Compound; Space group; System; Functional; Result; experiment
ruthenium aluminide; Pm-3m; on the lattice of RuSi; DFT (r2SCAN); phonon-limited resistivity at 300 K 5.4 μΩ cm; unstrained RuAl (Pm-3m): resistivity = 14.3 μΩ cm (polycrystal, 300 K, van der Pauw)
NbW2; I4/mmm; -; DFT (LDA); lowest optical phonon at the zone centre (negative if imaginary) 155.1 cm⁻¹; -